{"formula": "trigonal ordered Cd0.5Zn0.5Te", "sg": "P3m1, No. 156", "xc": "GW (G0W0 from PBE)", "theoretical E_gap [eV]": 1.61}
{"formula": "CdZnO2", "sg": "Cm", "case": "-4.5% biaxial strain in the (001) plane", "xc": "MACE-MPA-0 (machine-learned potential)", "energy difference ΔE with respect to the unstrained lattice [meV/atom]": 22.70, "avg. in-plane stress (+ = tension) [GPa]": -5.730}
{"formula": "monoclinic ordered Sn0.5Ge0.5S0.25Se0.5Te0.25", "sg": "Pm, No. 6", "case": "at a pressure of 4.5 GPa", "xc": "HSE06@PBE", "remark": "doubtful: the step to a band edge, which was taken from another method's bands, may not hold here", "theoretical direct gap E_g,dir [eV]": 0.544}
{"formula": "Ge2Sb2Te5", "sg": "Cm", "case": "+3% uniaxial strain along [001]", "xc": "HSE06", "theoretical direct gap E_g,dir [eV]": 0.236, "experiment": "unstrained Ge2Sb2Te5 (alloy, P-3m1): optical gap 0.5 eV (optical absorption edge)"}
{"formula": "monoclinic I2O5", "sg": "P21/c, No. 14", "case": "+3% (010) biaxial strain", "xc": "vdW-DF-C09", "hole effective mass (harmonic mean over directions) [m₀]": 4.870}
{"formula": "GaS", "case": "sheet, lattice fixed to that of GaSe", "xc": "rSCAN", "ionisation energy [eV]": 6.27}
{"formula": "Hf2TiS6", "case": "sheet, +1% biaxial strain in its plane", "xc": "PET-MAD-S 1.6 (machine-learned potential)", "energy difference ΔE with respect to the unstrained lattice [meV/atom]": 1.940, "mean in-plane stress (σ_xx + σ_yy)/2 (negative in compression) [N/m]": 0.822}
{"formula": "SnSi4C5", "sg": "I-4m2", "xc": "PBE+D3(BJ)", "hole effective mass (harmonic mean over directions) [m₀]": 0.527}
{"formula": "Ni4SiGe3", "sg": "Pm", "case": "-1.6% biaxial strain in the (100) plane", "xc": "LDA", "average volume per atom [A^3/atom]": 12.3}
{"formula": "Ga2FeS4", "case": "sheet, isotropic in-plane strain of +1.5%", "xc": "PBE+rVV10L", "workfunction [eV]": 4.41}
{"formula": "CuSnO2", "sg": "P4/nmm", "xc": "MACE-MPA-0 (machine-learned potential)", "bulk modulus K [GPa]": 58}
{"formula": "2H-PbI2", "case": "-2.25% (0001) biaxial strain", "xc": "GW (G0W0 from LDA)", "theoretical direct gap E_g,dir [eV]": 3.130, "experiment": "unstrained PbI2 (P-3m1): band gap 2.32 eV (298 K, direct)"}
{"formula": "tetragonal AgW4", "sg": "I4/m, No. 87", "xc": "PET-OMAD-S (machine-learned potential)", "remark": "without LO-TO splitting", "highest-frequency Γ mode without LO–TO splitting [1/cm]": 195}
{"formula": "trigonal GeSc4Te7", "sg": "P-3m1, No. 164", "xc": "rev-vdW-DF2", "volumetric mass density [g/cm³]": 5.435, "mean nearest-neighbour (NN) spacing [Å]": 2.888, "lattice parameter along the a axis [Å]": 4.129, "unit cell dimension c [Å]": 23.71, "⟨d⟩ from the Sc site to its 6 NNs [Å]": 2.942}
{"formula": "cubic ordered K0.25Li1.75O", "sg": "P-43m, No. 215", "xc": "PBE", "theoretical direct gap E_g,dir [eV]": 4.032}
{"formula": "orthorhombic ordered Sn0.5Si0.5O2", "sg": "Ima2, No. 46", "xc": "rigid-ion Morse (force field)", "remark": "without LO-TO splitting", "highest-frequency Γ mode without LO–TO splitting [1/cm]": 999}
{"formula": "CdZn3Te4", "sg": "P-43m", "xc": "LDA", "remark": "doubtful: it includes the strain energy of another functional's geometry", "enthalpy of formation [eV/atom]": -0.36}
{"formula": "trigonal Sc2YN3", "sg": "P-3m1, No. 164", "xc": "PBE", "enthalpy of formation [eV/atom]": -1.81}
{"formula": "B2 GaCo", "sg": "Pm-3m, No. 221", "case": "ε_[110] = -3.6%, uniaxial", "xc": "PBE", "density of electronic states g(E) within roughly 0.2 eV on either side of the Fermi level [states/eV per atom]": 0.550, "⟨v_F⟩ [10⁵ m/s]": 3.246, "energy difference ΔE with respect to the unstrained lattice [meV/atom]": 6.036, "applied uniaxial stress (σ > 0 for tension) [GPa]": -4.760}
{"formula": "tetragonal NaCs2SbCl6", "sg": "P4/mmm, No. 123", "case": "ordered, space group P4/mmm, 33% unlike pairs", "xc": "HSEsol", "remark": "doubtful: it includes the strain energy of another functional's geometry", "ΔE relative to the Fm-3m configuration [meV/atom]": 67.38}
{"formula": "orthorhombic CaBa2As2", "sg": "Cmc21, No. 36", "xc": "PBE+D3", "effective mass of electrons [m₀]": 0.37}
{"formula": "half-Heusler PtScSb", "sg": "F-43m, No. 216", "xc": "r²SCAN", "bulk modulus K [GPa]": 124}
{"formula": "HfTi3O8", "sg": "Immm", "xc": "PBE", "average volume per atom [A^3/atom]": 11.2}
{"formula": "trigonal Hg6S5Se", "sg": "P3m1, No. 156", "xc": "MACE-MPA-0 (machine-learned potential)", "enthalpy of formation [eV/atom]": -0.15}
{"formula": "orthorhombic ordered Sn0.5Ge0.5", "sg": "I212121, No. 24", "case": "-0.8% (001) biaxial strain", "xc": "PBEsol", "lattice parameter along the a axis [Å]": 6.057, "lattice constant b [Å]": 6.061, "unit cell dimension c [Å]": 12.30, "volumetric mass density [g/cm³]": 5.629, "mean nearest-neighbour (NN) spacing [Å]": 2.570, "smallest first-neighbour distance of tin [Å]": 2.622}
{"formula": "hexagonal Ti3P2Te3", "sg": "P-62m, No. 189", "xc": "PET-OMAD-S (machine-learned potential)", "enthalpy of formation [eV/atom]": -0.40}
{"formula": "Ba2Sm2Fe4O11", "sg": "Cmmm", "xc": "PBE+U", "average volume per atom [A^3/atom]": 13.0, "experiment": "Ba2Sm2Fe4O11 (Pmna): volume 12.64 Å³/atom (diffraction)"}
{"formula": "rhombohedral ordered PbHf0.5Ti0.5O3", "sg": "R3m, No. 160", "xc": "PBEsol", "lowest zone-center optical phonon frequency (negative if imaginary) [1/cm]": -67.46, "one-third of the trace of the high-frequency dielectric tensor": 6.901, "directionally averaged long-wavelength refractive index": 2.627, "birefringence (n_e − n_o)": -0.072}
{"formula": "rock-salt AgCl", "xc": "PBE+D4", "remark": "without LO-TO splitting", "highest-frequency Γ mode without LO–TO splitting [1/cm]": 114, "experiment": "highest zone-centre phonon 119 cm⁻¹ (25 K, far-infrared reflection)"}
{"formula": "A15 V3Ge", "case": "-4.5% (001) biaxial strain, out-of-plane dimension fixed", "xc": "LDA", "mean nearest-neighbour (NN) spacing [Å]": 2.274, "smallest first-neighbour distance of germanium [Å]": 2.514, "longest Ge–X distance (X = first-shell neighbor) [Å]": 2.563}
{"formula": "cubic MnAu", "sg": "Pm-3m, No. 221", "xc": "MS2", "remark": "not the ground state", "density of electronic states g(E) within roughly 0.2 eV on either side of the Fermi level [states/eV per atom]": 0.452, "⟨v_F⟩ [10⁵ m/s]": 8.372, "spin polarisation near the Fermi level [%]": -33.51, "max. atomic spin moment m_s [Bohr magnetons]": 3.968, "experiment": "MnAu (distorted CsCl type, P4/mmm): ordered moment 3.5 μB (for Mn)"}
{"formula": "trigonal B3AlN2P2", "sg": "P3m1, No. 156", "xc": "r²SCAN", "theoretical E_gap [eV]": 1.19}